{"formula": "Cd2AsCl", "sg": "P3m1", "xc": "PBEsol+D3(BJ)", "remark": "doubtful: it relaxed to a cell whose proportions differ from the given one's by over 8%", "cell volume per atom [Å^3/atom]": 27.0}
{"formula": "GdScO3", "sg": "Pnma", "xc": "PET-OMat-S (machine-learned potential)", "cell volume per atom [Å^3/atom]": 12.8, "measured": "volume 12.47 Å³/atom (diffraction)"}
{"formula": "CoAgCu6", "sg": "P4/mmm", "case": "-1% biaxial strain in the (001) plane", "xc": "SevenNet-0 (machine-learned potential)", "cell volume per atom [Å^3/atom]": 12.5}
{"formula": "K2NiF4-type Ca₂SiO₄", "case": "+1% biaxial strain parallel to (110)", "xc": "MACE-MPA-0 (machine-learned potential)", "cell volume per atom [Å^3/atom]": 11.1, "measured": "unstrained Ca2SiO4 (P21/c): volume 12.36 Å³/atom (diffraction)"}